DFT results

Q: What does PBEsol give for Nb11 W1 in Immm (remark: without LO-TO splitting)?
A: The highest phonon wavenumber at q = 0 (without LO–TO splitting) is 216 cm-1.

Q: What does LDA give for ordered Ba0.5Ca0.5SrZnBi2 in Cm (under biaxial strain of +3% in the (001) plane)?
A: The computed energy band gap is 0.00 eV.

Q: What does HSE12s give for Ni3 Ti5 in Im-3m?
A: The mean atomic volume is 13.9 Å3/atom.

Task: estimate the rev-vdW-DF2 result for As1 Pb1 Rh2 in Pmc2_1 (remark: doubtful: it includes the strain energy of another functional's geometry).
Answer: formation enthalpy -0.22 eV atom⁻¹

Task: estimate the PBEsol result for Lu1 Na1 Te2 in P6_3/mmc.
Answer: computed energy band gap 0.98 eV

Task: estimate the r²SCAN result for In4 Sb2 Se1 Sn1 in I-42m.
Answer: GH 19.95 GPa, Young's modulus (Voigt–Reuss–Hill average) 51.63 GPa, elastic modulus C11 58.68 GPa, elastic modulus C12 33.95 GPa, elastic modulus C13 32.69 GPa and elastic modulus C33 59.84 GPa

Q: What does MS-PBEl give for Ag2 Bi1 Ga1 Se4 in P-1 (P-1-type ordering) (remark: doubtful: the cells may differ in a second way, such as a distortion that only some of them made, so their differences needn't come from the stated change)?
A: The computed energy band gap is 0.85 eV.

Q: What does PET-OMAD-S (machine-learned potential) give for Ni2 Si3 Ti1 in R3m (external pressure of 3 GPa)?
A: The mean atomic volume is 13.3 Å3/atom.

Q: What does r²SCAN give for tellurium (Te) in Pm-3m?
A: The bulk modulus is 55 GPa.
In the lab, Te (trigonal, P3121) shows a bulk modulus of 22 GPa.

Q: What does HSE12s+SOC give for Co1 In4 Pd1 in P4/mmm (remark: doubtful: the run may have ended in a false, metastable or unconverged electronic or spin state)?
A: The mean density of states in a window of roughly ±0.2 eV centred on EF is 0.293 states/eV per atom.

Q: What does PBEsol give for Zn3Lu4Ga in P4/mmm?
A: The reflectance R at λ = 589 nm is 57.33 %, the 589 nm refractive index is 3.062, the optical constant k at λ = 589 nm is 3.494, the 193 nm refractive index is 1.539 and the optical constant k at λ = 193 nm is 1.705.

Q: What does r²SCAN give for Cr4Ge2CN in P-3m1 (no spin)?
A: The mean density of states in a window of roughly ±0.4 eV centred on EF is 0.974 states/eV per atom and the energy relative to the FM-initialized state is 294.8 meV per Cr atom.

Task: estimate the LDA result for As3 B2 In1 in P6_3/m.
Answer: mean density of states in a window of roughly ±0.4 eV centred on EF 0.158 states/eV per atom

Task: estimate the MACE-MPA-0 (machine-learned potential) result for lacunar spinel Nb4GaS8 (external pressure of 2 GPa).
Answer: mean atomic volume 19.4 Å3/atom
Experimentally, Nb4GaS8 (F-43m) at ambient pressure has a volume of 19.15 Å³/atom (50 K, diffraction).

Q: What does HSE06 give for Ga4Al3InAs6Sb2 in Cm?
A: The computed energy band gap is 0.96 eV.

Task: estimate the G0W0+BSE result for β-acetonitrile (ethanenitrile) (external pressure of 2 GPa).
Answer: electron–hole binding energy of the lowest direct excitonic state 3.180 eV, E_opt (first bright exciton) 7.042 eV and refractive index n at 589 nm with electron-hole interaction 1.612

Q: What does HSE06 give for PbSnTe2 in P4/mmm?
A: The computed minimum vertical band gap is 0.338 eV.

Task: estimate the PBEsol result for Co2 Fe5 Ni1 in I4/mmm (under biaxial strain of +2% in the (001) plane).
Answer: mean atomic volume 11.2 Å3/atom

Task: estimate the PBEsol result for Fe5 Ge1 in P-3m1.
Answer: mean density of states in a window of roughly ±0.2 eV centred on EF 0.820 states/eV per atom, degree of spin polarisation around EF -23.09 %, largest on-site spin moment 2.366 Bohr magnetons, spin-orbit-induced magnetic anisotropy energy (positive for an easy axis) -0.012 meV/atom, volumetric magnetocrystalline anisotropy Kmc (positive for easy axis, negative for easy plane) -0.178 MJ/m³ and orbital magnetic moment μL of the most magnetic species 0.041 Bohr magnetons

Task: estimate the LDA result for Ag1 Ga1 Hg2 S4 in I-42m (remark: without LO-TO splitting).
Answer: highest phonon wavenumber at q = 0 (without LO–TO splitting) 346 cm-1

Task: estimate the r²SCAN result for Mn2 V2 W1 in R-3m.
Answer: elastic modulus C33 395.7 GPa, elastic modulus C44 131.3 GPa, Poisson's ratio νH in the Hill approximation 0.304, vL (polycrystal) 6.293 km/s, S-wave velocity of the polycrystalline material 3.338 km/s and Debye temperature derived from elastic moduli 477.7 K

Q: What does PBEsol give for Mn2 Ta4 V1 W1 in P4/mmm (+3% biaxial strain parallel to (001), zero out-of-plane strain)?
A: The computed energy band gap is 0.00 eV.

Task: estimate the PBEsol result for Au2 Nb3 in I4/mmm.
Answer: mean density of states in a window of roughly ±0.2 eV centred on EF 0.670 states/eV per atom

Q: What does PBEsol give for Br1 Na6 O5 P1 in F-43m (remark: without LO-TO splitting)?
A: The highest phonon wavenumber at q = 0 (without LO–TO splitting) is 971 cm-1.

Task: estimate the LDA result for Ag4In3 in I4/mmm (remark: doubtful).
Answer: mean density of states in a window of roughly ±0.2 eV centred on EF 0.270 states/eV per atom

Task: estimate the PBEsol result for Hf4Co2Cu in R-3m.
Answer: mean atomic volume 17.1 Å3/atom

Task: estimate the HSE06+D3 result for Fe1 Nb2 S6 in Cm (+0.8% axial strain in the [010] direction).
Answer: a 5.513 Å, lattice parameter b 9.655 Å, cell length c 6.414 Å, crystallographic density Dx 4.406 g/cc, avg. NN distance rNN 2.327 Å and min. Fe–1NN distance 2.296 Å

Task: estimate the PET-OMat-S (machine-learned potential) result for Ag2SiS3 in Cc.
Answer: min. optical phonon freq. at Γ (imag. as negative) 25.12 cm-1

Task: estimate the PET-OMat-S (machine-learned potential) result for Cd3SbI3 in Pm-3m.
Answer: formation enthalpy -0.35 eV atom⁻¹

Q: What does GFN1-xTB (tight binding) give for Ag1 Cu7 in P-6m2 (under biaxial strain of +0.75% in the (10-10) plane)?
A: The strain energy is 0.417 meV/atom and the direction-averaged in-plane stress σip (positive for tension) is 0.680 GPa.

Q: What does r²SCAN give for UCoGa5 in P4/mmm?
A: The largest on-site spin moment is 2.270 Bohr magnetons.

Q: What does SCAN0 give for K2BaSnI6 in R3 (at 2 GPa)?
A: The computed minimum vertical band gap is 4.479 eV.